Computed values

chromium nickel antimonide CrNiSb in P-62m, No. 189, +0.5% isotropic strain within the (0001) plane; GGA-PBEsol; lattice constant a: 6.477 Å; lattice constant c: 3.852 Å; density: 8.274 g/cm³; mean distance to the nearest neighbour: 2.554 Å; shortest distance from Sb to its first shell of neighbours: 2.479 Å; longest distance from Sb to its first shell of neighbours: 2.739 Å
barium ruthenium niobium oxide Ba2RuNbO6 in P4/mmm, No. 123, uniaxial strain ε = +1% along [110]; r²SCAN; lattice constant a: 4.087 Å; lattice constant c: 8.059 Å; density: 6.965 g/cm³; mean distance to the nearest neighbour: 2.163 Å; shortest distance from O to its first shell of neighbours: 1.955 Å; longest distance from O to its first shell of neighbours: 2.075 Å
CsAuTe in Pmma, -3.6% biaxial strain in the (001) plane; GGA-PBEsol (remark: doubtful); lattice constant a: 5.710 Å; shortest distance from Au to its first shell of neighbours: 2.623 Å; longest distance from Au to its first shell of neighbours: 2.623 Å; vs experiment: CsAuTe (Pmma): a = 6.211, b = 5.327, c = 7.172 Å (diffraction, on the paper's own axes)
SnZrWSe6 in P3m1; rev-vdW-DF2; lattice constant a: 3.672 Å; lattice constant c: 18.34 Å; density: 6.726 g/cm³; mean distance to the nearest neighbour: 2.660 Å
calcium cerium iron oxide CaCeFe2O6 in R32, No. 155; GGA-PBEsol; lattice constant a: 5.377 Å; lattice constant c: 12.74 Å; density: 6.056 g/cm³; mean distance to the nearest neighbour: 1.994 Å; shortest distance from O to its first shell of neighbours: 1.908 Å; longest distance from O to its first shell of neighbours: 1.935 Å
lead zirconium titanium oxide Pb2ZrTiO6 in Pmm2, No. 25; GGA-PBE; lattice constant a: 4.022 Å; lattice constant b: 7.965 Å; lattice constant c: 4.501 Å; density: 7.479 g/cm³; mean distance to the nearest neighbour: 2.039 Å; shortest distance from Pb to another atom: 2.483 Å
Nb-W-Mo compound NbW2Mo2 in Fmmm, No. 69, uniaxial strain ε = +2% along [100]; GGA-PBE; lattice constant a: 3.255 Å; lattice constant b: 4.495 Å; lattice constant c: 22.54 Å; density: 13.14 g/cm³; mean distance to the nearest neighbour: 2.750 Å; shortest distance from W to its first shell of neighbours: 2.743 Å
Ga5Al2PAs6 in R3m, No. 160; GGA-PBEsol; lattice constant a: 3.987 Å; lattice constant c: 68.31 Å; density: 4.678 g/cm³; mean distance to the nearest neighbour: 2.432 Å
Ta2NbCN2 in Pm, +2.25% uniaxial strain along [010]; r²SCAN; lattice constant a: 5.187 Å; lattice constant b: 2.993 Å; lattice constant c: 5.267 Å; density: 11.54 g/cm³; mean distance to the nearest neighbour: 2.093 Å; shortest distance from N to its first shell of neighbours: 2.028 Å
tantalum vanadium selenide TaVSe5 in Cmcm, No. 63, pressurized to 6 GPa; r²SCAN; lattice constant a: 8.084 Å; lattice constant b: 10.72 Å; lattice constant c: 8.631 Å; density: 5.565 g/cm³; mean distance to the nearest neighbour: 2.327 Å; mean distance from the Se site to its 2 nearest neighbours: 2.373 Å
wurtzite MgO, uniaxial strain ε = +1.6% along [0001]; GGA-PBEsol; lattice constant a: 3.286 Å; lattice constant c: 5.103 Å; density: 2.806 g/cm³; mean distance to the nearest neighbour: 1.977 Å; shortest distance from Mg to its first shell of neighbours: 1.977 Å; longest distance from Mg to its first shell of neighbours: 1.995 Å; vs experiment: unstrained MgO (Fm-3m): density = 3.5 g/cm³ (theoretical density)
HfZrSi2 in P21/m, -0.5% biaxial strain in the (001) plane; GGA-PBE; lattice constant a: 5.259 Å; lattice constant b: 3.781 Å; lattice constant c: 6.989 Å; density: 7.787 g/cm³; mean distance to the nearest neighbour: 2.595 Å; shortest distance from Zr to its first shell of neighbours: 2.724 Å
PbSiGe2 in R3m, No. 160, uniaxial strain ε = -3% along [1-100]; GGA-PBEsol; lattice constant a: 4.081 Å; lattice constant c: 20.93 Å; density: 6.157 g/cm³; mean distance to the nearest neighbour: 2.467 Å; shortest distance from Ge to its first shell of neighbours: 2.381 Å; longest distance from Ge to its first shell of neighbours: 2.737 Å
W2MoGeSi5 in Fmm2, No. 42, +0.8% isotropic strain within the (001) plane; LDA; lattice constant a: 4.560 Å; lattice constant b: 13.70 Å; lattice constant c: 7.809 Å; density: 9.213 g/cm³; mean distance to the nearest neighbour: 2.578 Å; shortest distance from Ge to its first shell of neighbours: 2.587 Å
calcium tungsten oxide CaWO4 in I41/a, No. 88, pressurized to 6 GPa; r²SCAN; lattice constant a: 5.151 Å; lattice constant c: 11.05 Å; density: 6.524 g/cm³; mean distance to the nearest neighbour: 1.884 Å; mean distance from the Ca site to its 8 nearest neighbours: 2.391 Å; vs experiment: CaWO4 (scheelite, I41/a) at ambient pressure: a = 5.25, c = 11.4 Å, density = 6.11 g/cm³
hafnium zirconium oxide HfZrO4 in P-4m2, No. 115, -1.5% isotropic strain within the (001) plane; GGA-PBE; lattice constant a: 3.551 Å; lattice constant c: 5.291 Å; density: 8.304 g/cm³; mean distance to the nearest neighbour: 2.057 Å; shortest distance from O to its first shell of neighbours: 2.051 Å; longest distance from O to its first shell of neighbours: 2.062 Å
Ga2AlSb3 in I-4m2, -3% biaxial strain in the (001) plane; GGA-PBEsol; lattice constant a: 4.213 Å; lattice constant c: 18.85 Å; density: 5.279 g/cm³; mean distance to the nearest neighbour: 2.624 Å; shortest distance from Ga to its first shell of neighbours: 2.620 Å; longest distance from Ga to its first shell of neighbours: 2.623 Å
CaGa2P2 in P63/mmc, +0.8% biaxial strain in the (0001) plane; GGA-PBE; lattice constant a: 3.900 Å; lattice constant c: 16.47 Å; density: 3.697 g/cm³; mean distance to the nearest neighbour: 2.556 Å; shortest distance from Ca to its first shell of neighbours: 2.937 Å; longest distance from Ca to its first shell of neighbours: 2.937 Å; vs experiment: unstrained CaGa2P2 (hexagonal, P63/mmc): a = 3.824, c = 16.393 Å (single crystal, 200 K), density = 3.853 g/cm³ (single crystal, 200 K, X-ray density)
magnesium zinc oxide MgZnO2 in C2/m, No. 12, uniaxial strain ε = +3% along [010]; r²SCAN; lattice constant a: 15.43 Å; lattice constant b: 3.088 Å; lattice constant c: 5.138 Å; density: 5.229 g/cm³; mean distance to the nearest neighbour: 2.088 Å; shortest distance from Zn to its first shell of neighbours: 2.092 Å
lithium tantalum niobium oxide Li2TaNbO6 in P4/m, No. 83; GGA-PBE; lattice constant a: 5.419 Å; lattice constant c: 3.941 Å; density: 5.506 g/cm³; mean distance to the nearest neighbour: 2.064 Å
NaAgO in F-43m; GGA-PBE; lattice constant a: 5.698 Å; density: 5.273 g/cm³; mean distance to the nearest neighbour: 2.467 Å
alpha-BeCl2, -2% isotropic strain within the (100) plane; r2SCAN+D3(BJ); lattice constant a: 5.259 Å; lattice constant b: 9.539 Å; lattice constant c: 5.099 Å; density: 2.075 g/cm³; mean distance to the nearest neighbour: 2.017 Å; shortest distance from Be to its first shell of neighbours: 2.017 Å; vs experiment: BeCl2 (Ibam): a = 5.285, b = 9.807, c = 5.227 Å (diffraction, on the paper's own axes); unstrained BeCl2 (orthorhombic, Ibam): density = 1.899 g/cm³ (298 K)
ZrTaNbN3 in Amm2; GGA-PBEsol; lattice constant a: 5.518 Å; lattice constant b: 3.012 Å; lattice constant c: 15.66 Å; density: 10.39 g/cm³; mean distance to the nearest neighbour: 2.189 Å; shortest distance from Zr to its first shell of neighbours: 2.240 Å
cadmium vanadium oxide CdV3O7 in R-3, No. 148; PBE+U; lattice constant a: 7.873 Å; lattice constant c: 16.24 Å
La-Co-In compound La4CoIn in F-43m, No. 216; GGA-PBE; lattice constant a: 14.15 Å
ZrTiO4 in P-4m2; GGA-PBE; lattice constant a: 3.514 Å; lattice constant c: 5.281 Å; density: 5.172 g/cm³; mean distance to the nearest neighbour: 1.989 Å; shortest distance from Ti to its first shell of neighbours: 1.960 Å; longest distance from Ti to its first shell of neighbours: 1.960 Å; vs experiment: ZrTiO4 (orthorhombic, Pbcn): density = 5.15 g/cm³ (theoretical density from unit cell)
Ga3P2N in Cc, -0.8% uniaxial strain along [010]; GGA-PBE; lattice constant a: 6.356 Å; lattice constant b: 10.93 Å; lattice constant c: 6.311 Å; density: 4.569 g/cm³; mean distance to the nearest neighbour: 2.120 Å; shortest distance from P to its first shell of neighbours: 2.342 Å
Rb3CsCl3I in Pm-3m; GGA-PBE; lattice constant a: 7.040 Å; density: 2.963 g/cm³; mean distance to the nearest neighbour: 3.520 Å; shortest distance from Cl to its first shell of neighbours: 3.520 Å; longest distance from Cl to its first shell of neighbours: 3.520 Å
strontium hafnium tin oxide Sr2HfSnO6 in P4/mmm, No. 123; GGA-PBE; lattice constant a: 4.135 Å; lattice constant c: 8.211 Å; density: 6.725 g/cm³; mean distance to the nearest neighbour: 2.226 Å; shortest distance from Hf to its first shell of neighbours: 2.060 Å; longest distance from Hf to its first shell of neighbours: 2.067 Å
cobalt indium lead sulfide Co3InPbS2 in R-3m, No. 166, -3% isotropic strain within the (0001) plane; GGA-PBEsol; lattice constant a: 5.136 Å; lattice constant c: 13.72 Å; density: 8.948 g/cm³; mean distance to the nearest neighbour: 2.281 Å; shortest distance from Co to its first shell of neighbours: 2.134 Å; longest distance from Co to its first shell of neighbours: 2.134 Å
manganese niobium antimonide MnNbSb2 in P-3m1, No. 164; GGA-PBE; lattice constant a: 3.960 Å; lattice constant c: 6.268 Å; density: 7.633 g/cm³; mean distance to the nearest neighbour: 2.740 Å
Al3B5N8 in Pmm2, No. 25, pressurized to 1.5 GPa; rev-vdW-DF2; lattice constant a: 5.444 Å; lattice constant b: 6.014 Å; lattice constant c: 4.822 Å; density: 2.598 g/cm³; mean distance to the nearest neighbour: 1.517 Å; shortest distance from B to its first shell of neighbours: 1.386 Å